| crystal | symmetry | method | result | experiment |
|---|---|---|---|---|
| orthorhombic strontium cyanamide | #62 | r2SCAN+rVV10 | calculated minimum direct band gap 4.27 eV | - |
| CdSb2Te4 | R-3m | HSE | calculated minimum direct band gap 0.58 eV | - |
| orthorhombic NaSiB6 | #63 | HSE | calculated minimum direct band gap 3.04 eV | - |
| monoclinic calcium peroxide | #15 | HSE | calculated minimum direct band gap 5.27 eV | - |
| CsReO4 | P213 | PBE0 | calculated minimum direct band gap 7.10 eV; calculated density 4.34 g/cm^3; energy above the convex hull of competing phases 18 meV/atom | CsReO4 (orthorhombic H0_4, Pnma): density 4.99 g/cm³ |
| orthorhombic Zn2AlPN4 | #31 | HSE | calculated minimum direct band gap 4.21 eV; calculated density 4.88 g/cm^3; energy above the convex hull of competing phases -8 meV/atom | - |
| triclinic ordered Ta1.25Nb0.75O3 | #1 | HSE | calculated minimum direct band gap 1.11 eV; calculated band gap with SOC 0.97 eV; calculated density 8.41 g/cm^3; energy above the convex hull of competing phases -2 meV/atom | - |
| Ta3SiO6 | R-3 | r2SCANh | calculated minimum direct band gap 1.78 eV; calculated band gap with SOC 1.63 eV; calculated density 9.12 g/cm^3; energy above the convex hull of competing phases 156 meV/atom | - |
| tetragonal InIrS3 | #141 | HSE | calculated minimum direct band gap 1.73 eV | - |
| chalcopyrite CuAlS2 | I-42d | r²SCAN | calculated minimum direct band gap 2.28 eV | band gap 3.5 eV (optical absorption and thermoreflectance) |
| orthorhombic InSbSe3 | #62 | HSE06+D3 | calculated minimum direct band gap 1.69 eV; calculated band gap with SOC 1.42 eV; calculated density 6.16 g/cm^3; energy above the convex hull of competing phases -12 meV/atom | band gap 0.92 eV (optical measurement); InSbSe3 (α, orthorhombic): density 6.11 g/cm³ (calculated from lattice parameters) |
| rhombohedral Rb7Pd6Se12I | #160 | HSE | calculated minimum direct band gap 1.33 eV; calculated density 4.94 g/cm^3; energy above the convex hull of competing phases 75 meV/atom | - |
| reidite (zirconium silicate) | #88 | r²SCAN | calculated minimum direct band gap 4.84 eV | - |
| rhombohedral CsW3Br3Cl4 | #146 | HSE | calculated minimum direct band gap 4.24 eV; calculated band gap with SOC 3.96 eV | - |
| hexagonal K2MgSn | #194 | HSE06+D3 | calculated minimum direct band gap 0.34 eV; calculated density 2.76 g/cm^3; energy above the convex hull of competing phases -12 meV/atom | - |
| hexagonal tungsten(VI) oxide | #184 | HSE | calculated minimum direct band gap 3.14 eV; calculated density 6.76 g/cm^3; energy above the convex hull of competing phases 9 meV/atom | WO3 (P21/c): smallest direct gap 3.5 eV (direct optical gap, photoelectrochemical), density 7.16 g/cm³ |